r2SCAN meta-GGA run on V2N3 in P-3m1, Mn_V, 1 out of 14 (remark: doubtful) finished: DOS near EF (about ±0.4 eV) = 0.440 states/eV per atom
DFT-LDA run on hR3-CaSi2, Ge_Si, doped at 1 in 32, biaxially strained by -1.2% in the (0001) plane (remark: doubtful) finished: DOS near EF (about ±0.4 eV) = 0.216 states/eV per atom
DFT-LDA run on Pt in Fm-3m finished: DOS near EF (about ±0.4 eV) = 1.480 states/eV per atom
DFT (PBEsol) run on ThGa2 in P6/mmm (remark: doubtful) finished: DOS near EF (about ±0.4 eV) = 0.304 states/eV per atom
DFT (PBEsol) run on SiGeS2Se2, freestanding sheet finished: DOS near EF (about ±0.4 eV) = 0.179 states/eV per atom
r2SCAN meta-GGA run on Pt6Ta2Si in P-6 finished: DOS near EF (about ±0.4 eV) = 0.518 states/eV per atom
DFT (PBE) run on ZrNbC2 in R-3m, Sc substituting for Zr, 25% Sc finished: DOS near EF (about ±0.4 eV) = 0.300 states/eV per atom
DFT (PBE) run on NbMoS4 in P-6m2, As_S (next to 3 Nb), 1 out of 16 finished: DOS near EF (about ±0.4 eV) = 0.405 states/eV per atom
DFT (PBE) run on A15 Nb3Sn in Pm-3n, Sb substituting for Sn, 25% Sb (remark: doubtful) finished: DOS near EF (about ±0.4 eV) = 0.968 states/eV per atom
DFT (PBEsol) run on TiSiGe in P2/c finished: DOS near EF (about ±0.4 eV) = 0.358 states/eV per atom
DFT-LDA run on Ta2Ga3 in P4/m, Hg_Ga (next to 4 Ga and 8 Ta), 1 out of 18 finished: DOS near EF (about ±0.4 eV) = 0.443 states/eV per atom
DFT (PBE) run on HfZrTi6N8 in Amm2 finished: DOS near EF (about ±0.4 eV) = 0.415 states/eV per atom, enthalpy of mixing ΔH_mix from the Cmmm end members ZrTi3N4 and HfTi3N4 = -0.286 meV atom⁻¹
DFT (PBE) run on TiPtNi2Si4 in Pm finished: DOS near EF (about ±0.4 eV) = 0.563 states/eV per atom
DFT (PBEsol) run on Ir2PtNiSi4 in Pm, neutral Ir_Pt, periodic cell with 32 atoms finished: DOS near EF (about ±0.4 eV) = 0.247 states/eV per atom
PBE+D3(BJ) run on Ti3S5Se in P3m1 finished: DOS near EF (about ±0.4 eV) = 0.237 states/eV per atom
DFT (PBEsol) run on LiMg2Pt in R-3m, Pd_Pt, 25% Pd doping, +2% biaxial strain in the (111) plane finished: DOS near EF (about ±0.4 eV) = 0.369 states/eV per atom
DFT (PBE) run on ScNbSi4 in I4/mmm, neutral C_i, periodic cell with 24 atoms finished: DOS near EF (about ±0.4 eV) = 0.454 states/eV per atom
DFT (PBE) run on Mo6CoIr in Pm-3 finished: DOS near EF (about ±0.4 eV) = 1.159 states/eV per atom, electron spin polarization in an energy window around EF = -7.92 %, maximum local spin moment = 1.187 μB
DFT (PBE) run on IrCoNiSi6 in Imm2, neutral Co interstitial, 36-atom cell finished: DOS near EF (about ±0.4 eV) = 0.245 states/eV per atom
DFT (PBEsol) run on MgNi2O4 in I41/a finished: DOS near EF (about ±0.4 eV) = 0.359 states/eV per atom, electron spin polarization in an energy window around EF = 75.73 %, maximum local spin moment = 0.722 μB
DFT (PBEsol) run on In2V2O3S3 in C2, Cl substituting for S (4-fold site), 16.7% Cl finished: DOS near EF (about ±0.4 eV) = 0.442 states/eV per atom, electron spin polarization in an energy window around EF = 67.90 %, net magnetic moment of the simulation cell (spin only) = 8.238 μB, maximum local spin moment = 1.895 μB
r2SCAN meta-GGA run on C15 LuFe2 finished: DOS near EF (about ±0.4 eV) = 0.792 states/eV per atom, electron spin polarization in an energy window around EF = -53.91 %, maximum local spin moment = 2.436 μB [experimental value: ordered moment = 1.69 μB (polycrystal, for Fe, 4.2 K, 57Fe spin-echo NMR)]
r2SCAN meta-GGA run on Ti4Ge3Si5 in C2, neutral Ti-on-Ge antisite (site 3 of 3), 36-atom cell finished: DOS near EF (about ±0.4 eV) = 0.410 states/eV per atom
DFT (PBE) run on BaAlSi in P-6m2 finished: DOS near EF (about ±0.4 eV) = 0.529 states/eV per atom